Simulation summary

Calculations on In2Cd (#139) with PBE+D4 (remark: doubtful) yield a mean Fermi velocity of 12.45 10⁵ m/s. With DFT (PBE), we obtain for SrSnO3 (P4/mbm) (-0.75% biaxial strain in the (001) plane) a strain normal to the (001) plane of 0.535 %. With MACE-MPA-0 (machine-learned potential), we obtain for Ga2AlP2As (#156) (in the In2AlP2As lattice) a shear modulus (Hill average) of 31.15 GPa, a Young's modulus (Hill average) of 71.19 GPa, an elastic constant C11 of 81.03 GPa, an elastic constant C12 of 13.72 GPa, an elastic constant C13 of 6.37 GPa and an elastic constant C33 of 83.82 GPa. With DFT (LDA), we obtain for lithium niobate-type TiFeO3 (+2.25% equibiaxial strain in (0001)) a calculated band gap of 0.0 eV. Calculations on chalcopyrite AgAlTe2 with SCAN yield a mean electron effective mass of 0.12 m_e. Calculations on Al2O3 (#148) with DFT (LDA) yield a calculated smallest direct gap of 6.143 eV. Measurements on Al2O3 (α (sapphire), R-3c) find a band gap of 8.8 eV. Calculations on HfSi3C2Ge2 (R3m) with PET-OMat-S (machine-learned potential) (remark: without LO-TO splitting) yield a highest zone-center phonon frequency of 779 cm-1. Calculations on K6Si2O7 (#14) (pressurized to 16 GPa) with PBE0@PBE yield a calculated smallest direct gap of 7.416 eV. Calculations on GaAlPSb (#160) (+1.5% equibiaxial strain in (10-10)) with DFT (PBEsol) (remark: without LO-TO splitting) yield a highest zone-center phonon frequency of 373 cm-1. With r²SCAN+rVV10, we obtain for 2H-Ag a volume of 17 Å³/atom. When it is measured, the volume is 17.81 Å³/atom (diffraction). With GFN1-xTB (tight binding), we obtain for SnGe2Si5 (#160) a volume of 24 Å³/atom. With rigid-ion Morse (force field), we obtain for BaSrTi2O6 (#8) ([100]–[010] shear strain: +3%) (remark: doubtful) an energy relative to the unstrained cell of 1.883 meV/atom and a shear stress of 1.619 GPa. With DFT (LDA), we obtain for SrCaHf2O6 (P4/mmm) a volume of 13 Å³/atom. With PET-MAD-S 1.6 (machine-learned potential), we obtain for TlNbSi2 (#186) a lowest optical phonon at the zone centre (negative if imaginary) of -49.86 cm⁻¹. With DFT (PBEsol), we obtain for CdZnS2 (P3m1) a volume of 22 Å³/atom. Calculations on ZrAl (P4/mmm) (-0.8% uniaxial strain along [001]) with vdW-DF-C09 yield a density of states within about 0.2 eV of the Fermi level of 0.748 states/eV per atom, a mean Fermi velocity of 4.891 10⁵ m/s, an energy relative to the unstrained cell of 0.353 meV/atom and a uniaxial stress, positive in tension of -0.854 GPa. Calculations on MgCu2-type BaPd2 (+1.6% equibiaxial strain in (001)) with DFT (r2SCAN) yield a density of 8.925 g/cm³, a mean distance to the nearest neighbour of 2.979 Å, a shortest distance from Ba to its first shell of neighbours of 3.278 Å, a longest distance from Ba to its first shell of neighbours of 3.486 Å and a strain normal to the (001) plane of -2.044 %. Calculations on BaSr2MgSn2O8 (P-3m1) with DFT (r2SCAN) (remark: without LO-TO splitting) yield a highest zone-center phonon frequency of 786 cm-1. Calculations on Co5Pd (#155) with BLYP yield a density of states within about 0.2 eV of the Fermi level of 0.881 states/eV per atom, a spin polarisation near the Fermi level of -68.57 % and a largest spin moment on one atom of 1.667 μB. With PET-MAD-S 1.6 (machine-learned potential), we obtain for a sheet of GaSe (remark: without LO-TO splitting) a highest zone-center phonon frequency of 299 cm-1. Calculations on cubic Li3Bi (+2.4% equibiaxial strain in (001)) with PBE+D3(BJ) yield an energy relative to the unstrained cell of 2.426 meV/atom and a mean in-plane stress, positive in tension of 1.049 GPa. Calculations on Cs2InAlCl6 (Fm-3m) with DFT (LDA) yield a volume of 28 Å³/atom. With DFT (r2SCAN), we obtain for PX-phase PbTiO3 (-0.75% equibiaxial strain in (110)) (remark: doubtful: it includes the strain energy of another functional's geometry) an energy relative to the unstrained cell of -1.122 meV/atom. With DFT (PBEsol), we obtain for CSiO4 (R-3m) a calculated band gap of 5.7 eV. Calculations on BaMnPb2 (I4/mmm) with DFT (LDA) yield a density of states within about 0.2 eV of the Fermi level of 0.772 states/eV per atom and a largest spin moment on one atom of 3.624 μB. Calculations on Co3Cu3Sn2 (#166) with MACE-MPA-0 (machine-learned potential) yield a shear modulus (Hill average) of 33.24 GPa, a Young's modulus (Hill average) of 92.84 GPa, an elastic constant C11 of 241.7 GPa, an elastic constant C12 of 106.0 GPa, an elastic constant C13 of 93.09 GPa and an elastic constant C33 of 278.1 GPa. With DFT (LDA), we obtain for Fe2CoNi (#10) (uniaxial [010] strain of +1%) a density of states within about 0.2 eV of the Fermi level of 0.939 states/eV per atom, a mean Fermi velocity of 2.815 10⁵ m/s, a spin polarisation near the Fermi level of -66.85 % and a largest spin moment on one atom of 2.678 μB. With DFT (PBEsol), we obtain for Pb2ZrTiO6 (#99) (remark: without LO-TO splitting) a highest zone-center phonon frequency of 764 cm-1. Calculations on Cs2SnPCl (P-6m2) with revTPSS yield a density of states within about 0.2 eV of the Fermi level of 0.489 states/eV per atom. With DFT (PBEsol), we obtain for Ba2ZrSnO6 (P4/mmm) (+1% biaxial strain in the (001) plane, other dimensions held) a lowest optical phonon at the zone centre (negative if imaginary) of 81.59 cm⁻¹. Calculations on LuGdO3 (#156) with MACE-MPA-0 (machine-learned potential) (remark: without LO-TO splitting) yield a highest zone-center phonon frequency of 491 cm-1. With DFT (r2SCAN), we obtain for NaAgSe (#129) (-0.75% equibiaxial strain in (001)) an energy relative to the unstrained cell of 0.450 meV/atom and a mean in-plane stress, positive in tension of -0.534 GPa.